Calculated properties

We ran r2SCAN on Ca2W3Si4 (space group P21/c) and found that its magnetic moment is 0.00 μB/atom.

We ran PBEsol on VWSi2 (space group Pm) and found that its formation energy is -0.45 eV per atom.

We ran r2SCAN on Ti3MoC4 (space group R-3m) and found that its magnetic moment is 0.00 μB/atom.

We ran r²SCAN+rVV10 on PtOF₂ (space group P2₁/c) and found that its cell volume per atom is 11.4 Å³/atom.

When Th₅CdS₄ (space group R3̄m) is calculated with r2SCAN, the modulus of rigidity is 34 GPa and the modulus of elasticity is 91 GPa.

When Ge₃N₄ (germanium nitride) (space group Imma) is calculated with r2SCAN, the compression modulus is 241 GPa. When Ge3N4 (γ, spinel, Fd-3m) is measured, the bulk modulus is 295 GPa (equation of state).

When NbCu₅O₄ (space group P1) is calculated with r2SCAN (remark: the magnetic order is undecided), the maximum local magnetic moment is 0.58 Bohr magnetons, the magnetization is 0.04 T, the spin polarization ratio at the Fermi energy (absolute value) is 12 % and the ferromagnetic stabilization energy relative to the lowest competing magnetic order is -26 meV per magnetic atom.

We ran r2SCAN on MgCu2Ag (space group P4mm) and found that its density is 7.33 g cm⁻³, its formation energy with respect to competing phases is 91 meV/atom, its E_coh is 3.11 eV per atom and its DOS at EF is 0.30 per eV per atom.

When a (112̄3) slab of Pd₁₅P₂ (space group R3̄) is calculated with r2SCAN, the surface energy per unit area is 1.53 J/m².

We ran r2SCAN on VFeAl (space group Imma) and found that its formation energy is -0.13 eV per atom.

We ran r²SCAN+rVV10 on VOSe (space group P2/m) (remark: the magnetic order is undecided) and found that its maximum local magnetic moment is 1.35 Bohr magnetons, its magnetization is 0.26 T, its spin polarization ratio at the Fermi energy (absolute value) is 58 % and its ferromagnetic stabilization energy relative to the lowest competing magnetic order is 1 meV per magnetic atom.

When W₂TiO₇ (space group Cmmm) is calculated with r²SCAN+U+rVV10, the cell volume per atom is 12.6 Å³/atom.

We ran r²SCAN+U on CoCuCaF₇ (space group Imma) and found that its compression modulus is 69 GPa.

When CaAlO2 (space group P-1) is calculated with r2SCAN, the density is 3.16 g cm⁻³, the formation energy with respect to competing phases is 79 meV/atom, the E_coh is 5.79 eV per atom and the DOS at EF is 0.05 per eV per atom.

When MoInO₃ (space group P4/nmm) is calculated with r2SCAN, the density is 5.55 g cm⁻³, the formation energy with respect to competing phases is 240 meV/atom and the E_coh is 4.95 eV per atom.

We ran PBEsol on Co₃Sc₃Ge₂As (space group P6̄2m) and found that its density is 6.70 g cm⁻³ and its DOS at EF is 0.56 per eV per atom.

We ran GW (G0W0 from r²SCAN) on Na₂₁CaZr₁₂O₃₇N (space group Pm) (start: r²SCAN) and found that its calculated VBM–CBM gap is 5.42 eV.

When alpha-germanium selenide is calculated with optB86b-vdW, the cell volume per atom is 23.7 Å³/atom. Experimentally, it has a volume of 22.57 Å³/atom (diffraction).

We ran r2SCAN on MoY₂O₅ (space group Immm) and found that its magnetic moment is 0.00 μB/atom.

When PdNiO₃ (space group R3̄) (start: r²SCAN) is calculated with spin-polarised G0W0 from r²SCAN (with r²SCAN+U's spin-orbit coupling added), the QP gap Eg (G0W0/r2SCAN, with spin-orbit interaction) is 1.99 eV, the CBM spin splitting (G0W0+SOC, r²SCAN starting point) is 0.00 eV and the position of the lowest empty d state relative to the CBM from r²SCAN-based G₀W₀ with spin-orbit coupling is 0.00 eV.

When As₂Se₃ (arsenic triselenide) (space group R3̄m) is calculated with r²SCAN+D4, the compression modulus is 38 GPa. In the lab, As2Se3 (amorphous) shows a bulk modulus of 14.038 GPa (298 K, isothermal, ultrasonic interferometry).

We ran r²SCAN+DMFT at 600 K with a fixed double counting, paramagnetic on BeFe₆Si (space group P6̄m2) (double counting: fixed, bands: r2scan, kelvin: 600) and found that its gap in the paramagnetic DMFT spectral function is 0.0 eV, its largest persistent on-site moment along one axis in the paramagnetic DMFT solution is 1.15 Bohr magnetons and its maximum instantaneous local moment along a single axis (DMFT) is 2.04 Bohr magnetons.

We ran r²SCAN+rVV10 on Cr₂ScAs₂ (space group Pnma) and found that its density is 5.55 g cm⁻³, its formation energy with respect to competing phases is 205 meV/atom, its E_coh is 4.17 eV per atom and its DOS at EF is 0.03 per eV per atom.

We ran r2SCAN on MoFe4Ir7 (space group R3m) and found that its magnetic moment is 0.00 μB/atom.